First-principles data

With PBEsol, we obtain for monoclinic Cu2 Mn1 O1 Se3 Sn1 (Cm) (remark: without LO-TO splitting) a highest phonon wavenumber at q = 0 (without LO–TO splitting) of 438 cm⁻¹.

Calculations on Pd7Tl (I4/mmm) with r2SCAN (remark: without LO-TO splitting) yield a highest phonon wavenumber at q = 0 (without LO–TO splitting) of 200 cm⁻¹.

Calculations on SnS2 (R-3m) (+1.5% uniaxial strain along [1-100]) with r2SCAN+D3(BJ) (remark: without LO-TO splitting) yield a highest phonon wavenumber at q = 0 (without LO–TO splitting) of 358 cm⁻¹. Experimentally, unstrained SnS2 (P-3m1) has a highest zone-centre phonon of 339 cm⁻¹ (single crystal, room-temperature far-infrared reflectivity).

With PET-OMAD-S (machine-learned potential), we obtain for rhombohedral Cu1 Ge1 Sb1 Te1 (R3m) (+3.6% shear strain between [0001] and [11-20]) (remark: without LO-TO splitting) a highest phonon wavenumber at q = 0 (without LO–TO splitting) of 230 cm⁻¹.

Calculations on monoclinic I5 In2 Tl3 (C2/m) with PET-MAD-S 1.6 (machine-learned potential) (remark: without LO-TO splitting) yield a highest phonon wavenumber at q = 0 (without LO–TO splitting) of 74 cm⁻¹.

With PET-MAD-S 1.6+D3(BJ) (machine-learned potential), we obtain for NaAg4Cl5 (I4/mmm) (-0.75% uniaxial strain along [001]) (remark: without LO-TO splitting) a highest phonon wavenumber at q = 0 (without LO–TO splitting) of 215 cm⁻¹.

With r2SCAN, we obtain for B4 magnesium selenide (+1.5% biaxial strain in the (11-20) plane) (remark: without LO-TO splitting) a highest phonon wavenumber at q = 0 (without LO–TO splitting) of 292 cm⁻¹.

With N12, we obtain for hexagonal molybdenum monoarsenide (P-6m2) (remark: without LO-TO splitting) a highest phonon wavenumber at q = 0 (without LO–TO splitting) of 312 cm⁻¹.

With PBEsol, we obtain for Cr3Si (Pm-3n) (-2.4% biaxial strain in the (110) plane) (remark: without LO-TO splitting) a highest phonon wavenumber at q = 0 (without LO–TO splitting) of 467 cm⁻¹.

Calculations on CuCdAlS3 (Cm) with MACE-MPA-0 (machine-learned potential) (remark: without LO-TO splitting) yield a highest phonon wavenumber at q = 0 (without LO–TO splitting) of 432 cm⁻¹.

Calculations on L12 ZnPt$_3$ (Pm-3m) with PBEsol (remark: without LO-TO splitting) yield a highest phonon wavenumber at q = 0 (without LO–TO splitting) of 199 cm⁻¹.

Calculations on orthorhombic barium diazide (Fddd) (on the lattice of CaN6) with PBEsol (remark: without LO-TO splitting) yield a highest phonon wavenumber at q = 0 (without LO–TO splitting) of 2246 cm⁻¹.

With r2SCAN, we obtain for cubic Ca1 F6 Mg1 Rb2 (Fm-3m) (at 4.5 GPa) (remark: without LO-TO splitting) a highest phonon wavenumber at q = 0 (without LO–TO splitting) of 524 cm⁻¹.

With PBEsol, we obtain for tetragonal Cu2 Mn1 Se4 Si1 (I-42m) (remark: without LO-TO splitting) a highest phonon wavenumber at q = 0 (without LO–TO splitting) of 390 cm⁻¹.

With r2SCAN, we obtain for tetragonal Co3 V2 (I4/mmm) (at 4 GPa) (remark: without LO-TO splitting) a highest phonon wavenumber at q = 0 (without LO–TO splitting) of 305 cm⁻¹.

Calculations on orthorhombic Mn1 Ta3 (Cmmm) with PET-OMat-S (machine-learned potential) (remark: without LO-TO splitting) yield a highest phonon wavenumber at q = 0 (without LO–TO splitting) of 243 cm⁻¹.

With PBEsol, we obtain for orthorhombic Ga1 La1 Sn1 Y1 (Amm2) (remark: without LO-TO splitting) a highest phonon wavenumber at q = 0 (without LO–TO splitting) of 181 cm⁻¹.

With r2SCAN, we obtain for orthorhombic Al1 Ga2 Mn3 (Cmmm) (+3% shear strain between [010] and [001]) (remark: without LO-TO splitting) a highest phonon wavenumber at q = 0 (without LO–TO splitting) of 329 cm⁻¹.

Calculations on PbSi7 (Cm) with PET-OMat-S (machine-learned potential) (remark: without LO-TO splitting) yield a highest phonon wavenumber at q = 0 (without LO–TO splitting) of 493 cm⁻¹.

With N12, we obtain for tetragonal Hg1 Na2 S2 (I4/mmm) (on the lattice of Na2HgSe2) (remark: without LO-TO splitting) a highest phonon wavenumber at q = 0 (without LO–TO splitting) of 352 cm⁻¹.

Calculations on rhombohedral As2 Ba1 Li4 (R-3m) with PBEsol (remark: without LO-TO splitting) yield a highest phonon wavenumber at q = 0 (without LO–TO splitting) of 408 cm⁻¹.

Calculations on trigonal La1 Mn1 O6 Sb1 (P312) (-3% biaxial strain in the (10-10) plane, other dimensions held) with HSE06 (remark: without LO-TO splitting) yield a highest phonon wavenumber at q = 0 (without LO–TO splitting) of 751 cm⁻¹.

With PET-OMAD-S (machine-learned potential), we obtain for hexagonal Al3 Cu1 Si2 Y3 (P-62m) (remark: without LO-TO splitting) a highest phonon wavenumber at q = 0 (without LO–TO splitting) of 310 cm⁻¹.

Calculations on orthorhombic Sn1 Ta1 V2 (Cmcm) with PBEsol (remark: without LO-TO splitting) yield a highest phonon wavenumber at q = 0 (without LO–TO splitting) of 287 cm⁻¹.